[PET-OMat-S (machine-learned potential)] In2GaPSb2 in P-4m2: volume = 30.9 Å³ per atom
[HSE] MoNi4 in R-3m (remark: doubtful: the cell isn't fully relaxed): volume = 12.2 Å³ per atom [experimental value: MoNi4 (I4/m): volume 11.66 Å³/atom (diffraction)]